When HfSn(BO3)2 (No. 2) is calculated with r2SCAN meta-GGA, the theoretical smallest direct gap is 4.33 eV. We ran HSE06 hybrid DFT on Mg4P6ON12 (No. 217) and found that its theoretical smallest direct gap is 5.56 eV. We ran r2SCANh on ZrTi2N4 (No. 227) and found that its theoretical smallest direct gap is 1.47 eV, its crystal density is 4.97 g/cm^3 and its formation energy ΔE_cp relative to the most competing phases is 103 meV per atom. When CaRuO4 (Pbcn) is calculated with HSE06 hybrid DFT, the theoretical smallest direct gap is 2.16 eV. We ran HSE06 hybrid DFT on Ga2Ti2O7 (No. 87) and found that its theoretical smallest direct gap is 3.76 eV. We ran HSE06 hybrid DFT on ZnF2 (Pa-3) and found that its theoretical smallest direct gap is 6.09 eV. Experiment gives ZnF2 (P42/mnm) a band gap of 7.0 eV. We ran HSE06 hybrid DFT on NaGdTi2O6 (No. 36) and found that its theoretical smallest direct gap is 4.30 eV and its bandgap calculated with spin–orbit coupling (SOC) is 4.14 eV. When Ni5O8 (No. 186) is calculated with r2SCAN+U, the theoretical smallest direct gap is 0.36 eV. We ran HSE06 hybrid DFT on Pt2TiO6 (No. 58) and found that its theoretical smallest direct gap is 2.06 eV. When LiVS2 (P63mc) is calculated with HSE06 hybrid DFT, the theoretical smallest direct gap is 1.49 eV. We ran HSE06 hybrid DFT on CaTe (P63/mmc) and found that its theoretical smallest direct gap is 3.44 eV. When pyrite-type zinc disulfide is calculated with HSE06 hybrid DFT, the theoretical smallest direct gap is 2.94 eV, the crystal density is 4.06 g/cm^3 and the formation energy ΔE_cp relative to the most competing phases is 158 meV per atom. We ran HSE06 hybrid DFT on BePO2N (No. 8) and found that its theoretical smallest direct gap is 7.52 eV. When RuAsP (No. 31) is calculated with HSE06 hybrid DFT, the theoretical smallest direct gap is 1.68 eV. When Y3InTe6 (No. 146) is calculated with HSE06 hybrid DFT, the theoretical smallest direct gap is 1.47 eV. When hafnium(IV) oxide (No. 205) is calculated with HSE06 hybrid DFT, the theoretical smallest direct gap is 6.13 eV. When HfO2 (monoclinic, P21/c) is measured, the smallest direct gap is 5.61 eV (powder, 300 K, diffuse reflectance). When KB15N15(N3) (No. 6) is calculated with HSE06 hybrid DFT, the theoretical smallest direct gap is 4.89 eV. When BaWON2 (Pna21) is calculated with r2SCANh, the theoretical smallest direct gap is 1.94 eV, the bandgap calculated with spin–orbit coupling (SOC) is 1.92 eV, the crystal density is 8.36 g/cm^3 and the formation energy ΔE_cp relative to the most competing phases is 24 meV per atom. When rock-salt sodium hydride is calculated with HSE06 hybrid DFT, the theoretical smallest direct gap is 5.84 eV. We ran r2SCAN meta-GGA on NaTlZn3O4 (No. 14) and found that its theoretical smallest direct gap is 2.33 eV. We ran HSE06 hybrid DFT on LiPtAsO5 (No. 15) and found that its theoretical smallest direct gap is 4.00 eV. When GST-124 (No. 12) is calculated with HSE06 hybrid DFT, the theoretical smallest direct gap is 0.79 eV. When CaMg18BeSe19S (No. 156) is calculated with HSE06 hybrid DFT, the theoretical smallest direct gap is 1.77 eV. When SnAs2 (No. 12) is calculated with HSE06 hybrid DFT, the theoretical smallest direct gap is 0.15 eV.